{"formula": "NaAg3HfSe4", "sg": "P-43m", "xc": "SCAN", "theoretical direct band gap [eV]": 1.904}
{"formula": "chalcopyrite zinc silicon nitride", "case": "+1% biaxial strain in the (110) plane", "xc": "GLLB-SC", "theoretical direct band gap [eV]": 5.066}
{"formula": "MgCd2ZnSe4", "sg": "P-42m", "xc": "HSEsol", "theoretical direct band gap [eV]": 2.078, "hole conductivity effective mass (directional harmonic mean) [m₀]": 0.333}
{"formula": "LaBiO2Se", "sg": "P21/m", "case": "-3% uniaxial strain along [001]", "xc": "HSE06 hybrid DFT", "theoretical direct band gap [eV]": 3.449}
{"formula": "chalcopyrite AgFeSe2", "sg": "I-42d", "xc": "HISS", "theoretical direct band gap [eV]": 2.206, "maximum atom-resolved spin moment [μ_B]": 3.884}
{"formula": "Zn8SeTe7", "sg": "P3m1", "case": "-3% biaxial strain in the (10-10) plane", "xc": "HSE06 hybrid DFT", "theoretical direct band gap [eV]": 1.547, "energy relative to the unstrained structure [meV per atom]": 15.43, "direction-averaged in-plane stress σ_ip (positive for tension) [GPa]": -2.978}
{"formula": "InGaN2", "sg": "P-4m2", "case": "-2% biaxial strain in the (100) plane", "xc": "HSE06 hybrid DFT", "theoretical direct band gap [eV]": 1.418, "measured": "In0.5Ga0.5N (alloy, wurtzite, P63mc): band gap = 1.75 eV (film, 295 K, optical absorption)"}
{"formula": "FrK3I4 (francium potassium iodide)", "sg": "Cmmm", "xc": "r²SCAN+SOC", "theoretical direct band gap [eV]": 3.981}
{"formula": "Ta-Ni-Ga compound TaNiGa", "sg": "F-43m", "xc": "HSE06 hybrid DFT", "theoretical direct band gap [eV]": 0.458}
{"formula": "scandium sesquisulfide (Sc2S3)", "sg": "C2/m", "case": "-0.75% uniaxial strain along [010]", "xc": "DD-r²SCANH", "theoretical direct band gap [eV]": 2.511, "measured": "Sc2S3 (Fddd): optical gap = 2.53 eV (at an unstated temperature, by diffuse reflectance, on a powder)"}
{"formula": "GaBNP", "sg": "Pmc21", "case": "-1.2% uniaxial strain along [100]", "xc": "r²SCAN+rVV10", "theoretical direct band gap [eV]": 0.818}
{"formula": "tetragonal zirconium dioxide", "case": "-2% biaxial strain in the (100) plane", "xc": "GW (G0W0@PBEsol)", "theoretical direct band gap [eV]": 5.655, "measured": "ZrO2 (tetragonal, P42/nmc): smallest direct gap = 5.87 eV (film, nanostructure, 5 nm layers in Al2O3 nanolaminate, Al2O3 absorption subtracted, optical transmission and reflection)"}
{"formula": "KLi2As (potassium lithium arsenide)", "sg": "R-3m", "xc": "TASK", "theoretical direct band gap [eV]": 2.260}
{"formula": "MgSiPAs", "sg": "I212121", "xc": "HSE06 hybrid DFT", "theoretical direct band gap [eV]": 1.911}
{"formula": "Sc2InAlN4 (scandium indium aluminum nitride)", "sg": "P2/m", "case": "+3.6% uniaxial strain along [100]", "xc": "evGW0@PBEsol", "theoretical direct band gap [eV]": 2.993}
{"formula": "Y3CuSnS7", "sg": "P63", "xc": "GGA-PBEsol", "theoretical direct band gap [eV]": 1.532}
{"formula": "Sb4Se4Br3Cl", "sg": "Cm", "xc": "r²SCAN+rVV10", "theoretical direct band gap [eV]": 1.100}
{"formula": "Sr2CaBN3", "sg": "P4/mmm", "xc": "r²SCANh", "theoretical direct band gap [eV]": 1.789}
{"formula": "Zn2TiPbO6 (zinc titanium lead oxide)", "sg": "R3", "xc": "PBE0+SOC", "theoretical direct band gap [eV]": 4.264, "modulus of rigidity (Hill average) [GPa]": 69.77, "VRH Young's modulus [GPa]": 185.7, "elastic stiffness constant C11 [GPa]": 305.4, "elastic stiffness constant C12 [GPa]": 156.8, "elastic stiffness constant C13 [GPa]": 118.6}
{"formula": "CaZrN2 (calcium zirconium nitride)", "sg": "R-3m", "case": "at 3 GPa", "xc": "LC-ωPBE", "theoretical direct band gap [eV]": 7.237}
{"formula": "MgCu2SnSe4 (magnesium copper tin selenide)", "sg": "P-42m", "xc": "HSE06 hybrid DFT", "remark": "doubtful", "theoretical direct band gap [eV]": 0.662}
{"formula": "Cs2AgAlCl6", "sg": "Fm-3m", "xc": "M08-SO", "theoretical direct band gap [eV]": 6.702}
{"formula": "KLiCdSe2 (potassium lithium cadmium selenide)", "sg": "I-4m2", "xc": "GW (G0W0@r²SCAN)", "theoretical direct band gap [eV]": 2.768}
{"formula": "Zr2SiGeO8", "sg": "I-4m2", "xc": "B3PW91", "theoretical direct band gap [eV]": 6.988}